Calculated properties

With LDA, we obtain for a two-dimensional crystal of β-gallium(II) sulfide (No. 194) (thickness of 2 layers) an ionization potential of 6.18 eV. In the lab, GaS (P63/mmc) shows an ionisation energy of 6.5 eV.
With MACE-MPA-0+D3(BJ) (machine-learned potential), we obtain for the (10-10) surface of CdZn2Se3 (P63mc) (7.1 Å film) a surface energy of 0.43 J/m².
Calculations on ZnSiBi2 (I-42d) with r²SCAN+SOC yield a calculated band gap of 0.00 eV.
With rVV10, we obtain for Mo2S8VW (No. 8) (remark: doubtful) a density of states within about 0.4 eV of the Fermi level of 0.246 states/eV per atom.
With rev-vdW-DF2, we obtain for a silicon substitutional on phosphorus in ordered NbAs0.5P0.5 (No. 44) (x_Si = 20%) (remark: doubtful) a density of states within about 0.4 eV of the Fermi level of 0.379 states/eV per atom.
With PBE, we obtain for a sheet of WS2 (P63/mmc) (3 layers) an electron affinity of 3.83 eV. Experiment gives WS2 (R3m) an electron affinity of 3.62 eV (film, 1 layer, inverse photoemission with UPS).
With PBE, we obtain for a film, in (100) orientation, of indium bismuthide (thickness ≈ 12 Å, P substituted for the outermost Bi) (remark: doubtful) a density of states within about 0.2 eV of the Fermi level of 0.271 states/eV per atom.
With PET-OMAD-S (machine-learned potential), we obtain for the Pb3SSeTe(11-20) surface (No. 156) (film 4.3 angstroms in thickness) a surface energy of 0.25 J/m².
Calculations on the MgS3Zn2(0 1 0) surface (No. 8) (film 5.7 angstroms in thickness) with PBE (remark: doubtful: it includes the strain energy of another functional's geometry) yield a surface energy of 0.51 J/m².
With r²SCAN, we obtain for a neutral magnesium antisite on the aluminum site in Al4CdMgO8 (No. 216) (cell size N_atoms = 28) a mean outward shift of the defect site's first shell of neighbours of 0.118 Å and a largest shift of a host atom of 0.164 Å.
Calculations on a bismuth substitutional on selenium (site 2 of 4) in ordered PtS0.4Se1.6 (No. 164) (site fraction 1/32) with GFN1-xTB (tight binding) yield a density of states within about 0.4 eV of the Fermi level of 0.341 states/eV per atom.
With CHGNet 0.3.0+D3(BJ) (machine-learned potential), we obtain for a two-dimensional crystal of H2Mg2O3 (No. 164) (thickness of 3 layers) a cleavage energy of 0.34 J/m².
With PBEsol, we obtain for the ordered AlP0.5As0.5(11-20) surface (No. 160) (film 5.9 angstroms in thickness) an ionization potential of 5.46 eV.
With r²SCAN, we obtain for the sodium superoxide(0 1 0) surface (No. 58) (film 5.6 angstroms in thickness) (remark: doubtful: it includes the strain energy of another functional's geometry) a surface energy of 0.43 J/m².
With PBE+D3(BJ), we obtain for the rutile germanium dioxide(1 0 0) surface (No. 136) (film 13.3 angstroms in thickness) an electron affinity of 6.27 eV.
Calculations on the K2PtSi2(11-20) surface (No. 164) (film 8.6 angstroms in thickness) with r²SCAN yield an ionization potential of 3.61 eV.
With LDA, we obtain for Bi substituting for Te (next to 6 Ge) in Ge2As2Te5 (P-3m1) (1 in 20) (remark: doubtful: it includes the strain energy of another functional's geometry) a substitution energy of 0.78 eV.
Calculations on a magnesium substitutional on lithium in AlILiP (No. 160) (site fraction 1/7) with PET-MAD-S 1.6 (machine-learned potential) yield a substitution energy of -1.14 eV.
Calculations on ordered Sb2Se1.5S1.5 (No. 31) with PBE+D3(BJ) yield a volume of 25.0 Å³ per atom.
With RPBE, we obtain for a neutral interstitial hydrogen atom in AlCOSc (No. 186) (cell size N_atoms = 32) (remark: doubtful) a net spin moment of the cell of 0.246 μB and a largest spin moment on one atom of 0.044 μB.
With PBE+D3(BJ), we obtain for the Al3AsIn2Sb4(11-20) surface (No. 160) (film 6.7 angstroms in thickness) an electron affinity of 4.62 eV.
Calculations on the ordered In0.8Ga0.2P(11-20) surface (No. 160) (film 8.3 angstroms in thickness) with HSE06 yield a calculated smallest direct gap of 1.991 eV. Experiment gives bulk In0.8Ga0.2P (alloy, F-43m) a band gap of 1.54 eV (single crystal, 300 K, direct, absorption).
Calculations on the (010) surface of Ta2O5 (Cmmm) (6.6 Å film) with MACE-MPA-0 (machine-learned potential) yield a surface energy of 0.70 J/m².
Calculations on the PbSSeSn(11-20) surface (No. 160) (film 8.4 angstroms in thickness) with HSE06@PBE yield an ionization potential of 4.74 eV.
Calculations on the Al2CTe(11-20) surface (No. 160) (film 5.4 angstroms in thickness) with PBEsol yield an electron affinity of 4.26 eV.
With revPBE, we obtain for Cd substituting for Ga (next to 1 As and 3 Sb) in Ga3AsSb2 (P3m1) (1 in 12) a density of states within about 0.4 eV of the Fermi level of 0.129 states/eV per atom.
Calculations on a scandium substitutional on niobium (site 4 of 4) in ordered NbSe1.75Te0.25 (No. 156) (site fraction 1/12) with PBE+D3(BJ) yield a substitution energy of -0.57 eV.
With optB88-vdW, we obtain for the (001) surface of W5Mo2 (C2/m) (5.3 Å film) a work function of 3.50 eV.
With PBEsol, we obtain for a neutral manganese vacancy defect in manganese diselenide (No. 205) (24-atom supercell, Se-rich conditions) (remark: not the ground state) a defect formation energy of 0.04 eV.
Calculations on a sheet of SnSSe (P63mc) (4 layers) with HSE06@PBE yield a calculated band gap of 1.07 eV. Measurements on SnSSe (alloy, P-3m1) find a band gap of 1.59 eV (nanostructure, diffuse reflectance).
Calculations on the ordered Hf0.5Ti0.5O2(0 1 0) surface (No. 11) (film 3.6 angstroms in thickness) with SCAN (remark: doubtful: the cells may differ in a second way, such as a distortion that only some of them made, so their differences needn't come from the stated change) yield an ionization potential of 8.22 eV.
With PET-OMat-S (machine-learned potential), we obtain for a neutral nitrogen antisite on the carbon site in CNTi2 (No. 123) (32-atom supercell, referenced to the pure elements) a defect formation energy of -1.73 eV.